CuP4O11 (P-1): calculated and measured properties

### Volume
| source | value | notes |
|---|---|---|
| lab | 12.28 Å³/atom | diffraction |
| r2SCAN+U | 12.35 Å³/atom | calculated |
| DFT-r2SCAN | 12.32 Å³/atom | calculated |